We ran Stillinger-Weber (force field) on HgZn2SeTe2 (P3m1) (+4.5% biaxial strain in the (10-10) plane) (remark: without LO-TO splitting) and found that its top zone-centre optical mode is 281 cm-1.
When LaYTi2O6 (lanthanum yttrium titanium oxide) (#123) is calculated with PET-OMat-S (machine-learned potential) (remark: without LO-TO splitting), the top zone-centre optical mode is 679 cm-1.
We ran PBE on w-BN (remark: without LO-TO splitting) and found that its top zone-centre optical mode is 1112 cm-1. As measured, BN (hexagonal, AA' stacking, P63/mmc) has a highest zone-centre phonon of 1366 cm⁻¹ (Raman spectroscopy).
We ran optB88-vdW on rutile-type RuO2 (under uniaxial strain of +1% in the [001] direction, other dimensions fixed) (remark: without LO-TO splitting) and found that its top zone-centre optical mode is 688 cm-1. Experiment gives unstrained RuO2 (rutile, P42/mnm) a highest zone-centre phonon of 715 cm⁻¹ (B2g, highest of Raman-active modes only, Raman scattering).
When InAl3N4 (P3m1) (at 2 GPa) is calculated with PBEsol (remark: without LO-TO splitting), the top zone-centre optical mode is 816 cm-1.
When Pb3ZnTe4 (lead zinc telluride) (#166) is calculated with MACE-MPA-0 (machine-learned potential) (remark: without LO-TO splitting), the top zone-centre optical mode is 127 cm-1.
We ran MACE-MPA-0 (machine-learned potential) on KLaRu2O6 (potassium lanthanum ruthenium oxide) (#38) ((001)-plane biaxial strain: +1.2%) (remark: without LO-TO splitting) and found that its top zone-centre optical mode is 550 cm-1.
We ran SevenNet-0 (machine-learned potential) on In4C3 (R-3m) (remark: without LO-TO splitting) and found that its top zone-centre optical mode is 565 cm-1.